Simulation summary

In the lab, unstrained BaNiS2 (tetragonal layered, edge-sharing NiS5 pyramids, P4/nmm) shows a = 4.44, c = 8.897 Å (single crystal, single-crystal x-ray diffraction). In the lab, unstrained BaNiS2 (tetragonal, P4/nmm) shows a density of 4.93 g/cm³ (single crystal, from cell volume, X-ray). With PBE, we obtain for BaNiS2 in P4/nmm, tetragonal (+2% axial strain in the [001] direction) a cell length a of 4.412 angstrom, a unit-cell edge length c of 9.164 angstrom, a ρ of 4.843 g/cc, an average nearest-neighbor distance ⟨dNN⟩ of 2.538 angstrom, a minimum first-shell distance around Ni of 2.338 angstrom and a distance from nickel to the furthest atom in its first coordination sphere of 2.338 angstrom.
Calculations on Ag3VO4 in P-1, triclinic with r2SCAN yield a reciprocal of the direction-averaged inverse hole effective mass of 1.245 mₑ.